Calculated properties

With r²SCAN, we obtain for Mg2CdSe2Te [Cmc21] a lowest Γ-point phonon frequency excluding acoustic modes (imaginary reported as negative) of 41.26 cm-1, a mean electronic dielectric constant ε_∞ of 5.157 and a directionally averaged long-wavelength refractive index of 2.271. Calculations on cubic Ti7Ir [Pm-3] with PET-MAD-S 1.6 (machine-learned potential) yield a ΔH_f of -0.3 eV atom⁻¹. Calculations on tetragonal Y2CuNi [P4/mmm] with r²SCAN (remark: doubtful) yield a ⟨v_F⟩ of 5.490 10⁵ m/s. With r²SCAN, we obtain for Pt2NiRu5 [I4/mmm] (on the lattice of Co2NiRu5) a computed band gap of 0.0 eV. With GGA-PBEsol, we obtain for tetragonal BaAuIn3 [I4mm] ((110) in-plane biaxial strain of -2%) an average volume per atom of 27 A^3/atom. Calculations on tetragonal ZnAl2SnN4 [I-4] with revPBE0 yield a computed E_g (direct) of 3.743 eV. With GGA-PBEsol, we obtain for BaZnAsH [P4/nmm] a volumetric mass density of 5.686 g/cm³, an average nearest-neighbor distance ⟨d_NN⟩ of 2.586 Å, a cell length a of 4.200 Å, a c of 9.225 Å and an average Zn-site bond length (4 nearest neighbors) of 2.572 Å. Calculations on rhombohedral ordered Sn0.5Si3Ge2.5C [R3m] with HSE06 yield an average volume per atom of 19 A^3/atom. Calculations on cubic TiTaMoRh [F-43m] with PET-OMAD-S (machine-learned potential) yield a ΔH_f of -0.4 eV atom⁻¹. Calculations on Zn5S4Te [I-4m2] with GGA-PBEsol (remark: without LO-TO splitting) yield an ω_max(Γ) of 318 cm-1. With r²SCAN, we obtain for tetragonal LaCo2Sn2B [P4/mmm] (at the lattice parameters of LaCo2Ga2B) a lowest Γ-point phonon frequency excluding acoustic modes (imaginary reported as negative) of 118.0 cm-1. Calculations on orthorhombic NiCuIn [Imma] with r²SCAN yield a volumetric mass density of 7.997 g/cm³, an average nearest-neighbor distance ⟨d_NN⟩ of 2.537 Å, a cell length a of 5.300 Å, a b lattice parameter of 6.498 Å, a c of 5.717 Å and an average Cu-site bond length (10 nearest neighbors) of 2.766 Å. Calculations on triclinic ordered Cs0.5K0.5HO [P1] with r²SCAN-L yield an average volume per atom of 17 A^3/atom. Calculations on BeTe [F-43m] (+2.25% shear strain between [110] and [001]) with LDA yield a computed E_g (direct) of 3.322 eV. In experiments on unstrained BeTe (F-43m), the smallest direct gap is 4.1 eV (298 K). Calculations on Ba3AlO4F [I4/mcm] with SCAN yield a computed band gap of 4.4 eV. With HSE06, we obtain for orthorhombic Ti5Ir [Cmmm] a DOS near E_F (about ±0.2 eV) of 0.821 states/eV per atom. Calculations on hexagonal YZrCu2Ga2 [P-6m2] with r²SCAN+SOC yield a ΔH_f of -0.6 eV atom⁻¹. With LDA, we obtain for WNi2 [Immm] a lowest Γ-point phonon frequency excluding acoustic modes (imaginary reported as negative) of 146.5 cm-1. Calculations on tetragonal BaAcGaO4 [I4mm] with r²SCAN+D3(BJ) (remark: without LO-TO splitting) yield an ω_max(Γ) of 564 cm-1. Calculations on hexagonal Cu6AuAl [P-6m2] with PET-OMAD-S (machine-learned potential) yield a lowest Γ-point phonon frequency excluding acoustic modes (imaginary reported as negative) of 79.15 cm-1. Calculations on dhcp Pd (+0.8% strain applied along the [11-20] axis) with vdW-DF-cx yield an average volume per atom of 15 A^3/atom. As measured, unstrained Pd (Fm-3m) has a volume of 14.75 Å³/atom (diffraction). Calculations on tetragonal ordered NaMgP0.5Sb0.5 [P4mm] with GGA-PBEsol yield an average electron effective mass of 0.20 m_0. With HSE06, we obtain for cubic TiRhCuGa [F-43m] ((111) in-plane biaxial strain of +1.2%) a computed band gap of 0.0 eV. With GGA-PBEsol, we obtain for tetragonal ZrAuGe2 [P4/mmm] a lowest Γ-point phonon frequency excluding acoustic modes (imaginary reported as negative) of 78.67 cm-1.